Calculated properties

We ran PBEsol on Cd3Be3S5Se (P3m1) and found that its volume is 20 Å³/atom.
When ordered In0.8Ga0.2P (Imm2) is calculated with PET-OMAD-S (machine-learned potential), the volume is 24 Å³/atom.
When titanium tungsten oxide (TiWO5) (I4mm) is calculated with PET-OMAD-S+D3(BJ) (machine-learned potential), the volume is 17 Å³/atom.
We ran PBE on lithium silver germanide (LiAg2Ge) (Fm-3m) and found that its volume is 17 Å³/atom. In the lab, it shows a volume of 15.82 Å³/atom (diffraction).
We ran PBEsol on Cd3ZnS3Se (Pm) (+1.5% uniaxial strain along [010]) and found that its volume is 24 Å³/atom.
When tetragonal germania (under 9 GPa pressure) is calculated with TPSS, the volume is 9 Å³/atom. In the lab, GeO2 (P42/mnm) at ambient pressure shows a volume of 9.20 Å³/atom (diffraction).
We ran PET-OMat-S (machine-learned potential) on ordered Sn0.625Si0.375 (Cm) and found that its volume is 30 Å³/atom.
When nickel monoaluminide (NiAl) (R-3m) is calculated with r²SCAN, the volume is 12 Å³/atom. When NiAl (Pm-3m) is measured, the volume is 11.96 Å³/atom (diffraction).